Computed values

Formula & Symmetry & Theory & Result & expt. \\
\hline
triclinic NaMo$_{2}$O$_{4}$ & P$\bar{1}$ & r²SCAN+rVV10 & ρ 5.54 g/cm3; formation energy ΔE$_{cp}$ relative to the most competing phases 7 meV per atom; cohesive energy (E$_{coh}$) 5.59 eV/atom & - \\
monoclinic K$_{2}$Ni$_{4}$GeP$_{3}$ & Pm & r²SCAN+rVV10 & V/N 19.1 Å³/atom & - \\
trigonal SrBe$_{2}$N$_{2}$ & P$\bar{3}$m1 & r²SCAN+rVV10 & V/N 10.1 Å³/atom & SrBe2N2 (I4/mcm): volume = 11.93 Å³/atom (diffraction) \\
cubic NiOsAl$_{2}$ & Fm$\bar{3}$m & r²SCAN & ΔE$_{f}$ -0.57 eV/atom & - \\
cubic Hf$_{2}$FePt & Fm$\bar{3}$m & r²SCAN & ρ 14.67 g/cm3; cohesive energy (E$_{coh}$) 6.36 eV/atom; total DOS at the Fermi energy 0.585 per eV per atom & - \\
LaCl & R-3m & r²SCAN+rVV10 & ρ 4.38 g/cm3; formation energy ΔE$_{cp}$ relative to the most competing phases 131 meV per atom; cohesive energy (E$_{coh}$) 4.59 eV/atom; total DOS at the Fermi energy 0.24 per eV per atom & - \\
cubic LuMgRhSn & F$\bar{4}$3m & PBE & ΔE$_{f}$ -0.51 eV/atom & - \\
ThMn12-type YFe$_{12}$ & - & PBE & ΔE$_{f}$ 0.00 eV/atom & - \\